| Compound | Space group | Case | Theory | Remark | Result | observed |
|---|---|---|---|---|---|---|
| NiCu | #187 | - | r²SCAN | doubtful | maximum site-projected spin moment 0.299 μB | - |
| RhCo | Pmmn | (100) surface, 6.5 Å film | LDA | - | mean nearest-neighbour distance 2.419 Å; film thickness measured between the outermost atomic centers 5.078 Å; shortest nearest-neighbor distance 2.347 Å | - |
| Ga2NP | #156 | - | PBE | - | lattice parameter along the a axis 3.555 Å; lattice parameter c 17.63 Å | - |
| In3Ga2As5 | Imm2 | - | SevenNet-l3i5 (machine-learned potential) | - | bulk modulus B 52 GPa | - |
| ordered W0.5Mo0.5SeTe | #156 | neutral lithium at an interstitial site (Li_i), 24-atom supercell, referenced to the pure elements | PBE+D3(BJ) | - | ΔE_f -0.22 eV | - |
| corundum-type V2O3 | - | - | AM05 | doubtful | electronic DOS in a window of about ±0.2 eV centered on the Fermi energy 0.343 states/eV per atom; spin polarisation of the electronic states near the Fermi level 29.44 % | - |
| shandite-type Rh3Sn2S2 | - | - | PBEsol | - | lattice parameter along the a axis 5.627 Å; lattice parameter c 13.28 Å | a = 5.612 Å (293 K, X-ray diffraction) |
| cubic SrF2 | #225 | (111) surface, 10.2 Å thick film | HSE06@PBE | - | computed band gap 8.32 eV | - |
| SiC | #156 | boron substituting for carbon (B_C) (site 4 of 5), 1-in-20 replacement | PBE | doubtful: it includes the strain energy of another functional's geometry | substitution energy 2.07 eV | - |
| ordered In0.5Ga1.5O3 | #146 | aluminum substituting for gallium (Al_Ga) (site 3 of 3), 1-in-12 replacement | LDA | - | computed maximum bandgap in the neighbourhood of the Fermi energy 2.137 eV; computed electronic gap between occupied and empty levels 2.137 eV | In0.5Ga1.5O3 (alloy): band gap 4.55 eV (PLD film) |
| MnPdGe | #189 | - | r²SCAN | - | electronic DOS in a window of about ±0.4 eV centered on the Fermi energy 0.349 states/eV per atom; spin polarisation of the electronic states near the Fermi level -7.83 %; maximum site-projected spin moment 3.844 μB | - |
| LaYAuCuO4 | P-6m2 | Ag substituting for Cu, 1 in 6 | PBEsol+U | - | computed maximum bandgap in the neighbourhood of the Fermi energy 2.672 eV; computed electronic gap between occupied and empty levels 2.672 eV | - |
| Pb4SO3 | - | two-dimensional (2D) nanosheet | PBEsol | - | ionisation energy 4.27 eV | - |
| Cd3SeTe2 | I-4m2 | (100) surface, 6.8 Å film | SevenNet-0 (machine-learned potential) | - | γ_surf 0.21 J/m² | - |
| Mo2C | #60 | (001) surface, 7.8 Å thick film | revPBE | - | work function 3.17 eV | Mo2C (phase not stated): work function 4.74 eV |
| alpha′-Ag3In | - | (111) surface, 7.3 Å thick film | LDA (VWN) | doubtful: it includes the strain energy of another functional's geometry | γ_surf 1.01 J/m² | - |
| sudburyite (PdSb) | P63/mmc | Pt substituting for Pd, 1 in 16 | PET-MAD-S 1.6 (machine-learned potential) | - | substitution energy 0.02 eV | - |
| Si2GeN4 | #227 | - | MS2 | doubtful: it includes the strain energy of another functional's geometry | formation energy -0.70 eV per atom | - |
| TiNbO4 | #44 | - | AM05 | - | formation energy -2.82 eV per atom | - |
| ZrPtSi2 | #31 | - | PBEsol | - | lattice parameter along the a axis 4.064 Å; lattice parameter b 5.751 Å; lattice parameter c 5.295 Å; ρ_calc 9.190 g/cc; mean nearest-neighbour distance 2.572 Å; shortest nearest-neighbor distance 2.505 Å | - |
| FePO3 | #160 | neutral phosphorus monovacancy (V_P), 40-atom supercell, referenced to the pure elements | PBEsol | - | ΔE_f 4.10 eV | - |
| TiTaO4 | #65 | - | MACE-MPA-0 (machine-learned potential) | - | atomic volume 11.4 Å³/atom | - |
| SrCaOsH6 | #216 | rhenium substituting for osmium (Re_Os), 1-in-4 replacement | mBJ | - | computed maximum bandgap in the neighbourhood of the Fermi energy 2.207 eV; computed electronic gap between occupied and empty levels 0.000 eV | - |
| TiSi | - | thin film exposing the (100) face, approx. thickness 10 Å, Al instead of the outermost Si | PBEsol | - | work function 3.41 eV | - |
| InBi | #129 | (100) surface, 12.4 Å thick film | PET-OMat-S (machine-learned potential) | - | γ_surf 0.30 J/m² | - |
| ordered Hf0.5Zr1.5CN | #8 | - | PBE | - | lattice parameter along the a axis 10.88 Å; lattice parameter b 3.282 Å; lattice parameter c 5.682 Å; angle β between the conventional lattice vectors a and c 100.0 deg | - |
| MnFeNi2 | I-4m2 | (100) surface, 5.2 Å film | LDA | not the ground state; doubtful: it includes the strain energy of another functional's geometry | γ_surf 3.19 J/m² | - |
| 1T-NiTe2 | P-3m1 | - | rev-vdW-DF2 | - | lattice parameter along the a axis 3.864 Å; lattice parameter c 5.257 Å | a = 3.86, c = 5.27 Å (single crystal, single-crystal X-ray diffraction) |
| Zr3GeSi2N8 | Pm | - | PBE | - | atomic volume 14.2 Å³/atom | - |
| ordered W0.5Mo0.5Te2 | #8 | two-dimensional (2D) nanosheet, 2-layer-thick film | r2SCAN+D3(BJ) | - | computed minimum direct energy gap 1.106 eV | - |
| rhombohedral Al4C3 | R-3m | neutral Al vacancy (site 1 of 2), 28-atom cell | revPBE | doubtful | net spin magnetization integrated over the cell 0.998 μB | - |
| CdHgZnS3 | P3m1 | Cu substituting for Zn, under +2% of biaxial strain in the (0001) plane (on the ordered crystal's own axes), 1 in 4 | HSE06 | - | net spin magnetization integrated over the cell 1 μB; maximum site-projected spin moment 0.479 μB | - |